Li2Pt (P6/mmm) by PBEsol => average volume per atom 13.1 Å3/atom; vs experimental value: volume 13.52 Å³/atom (diffraction)
PbHfO3 (Pnma) by WC => average volume per atom 13.8 Å3/atom; vs experimental value: PbHfO3 (Pbam): volume 14.12 Å³/atom (diffraction)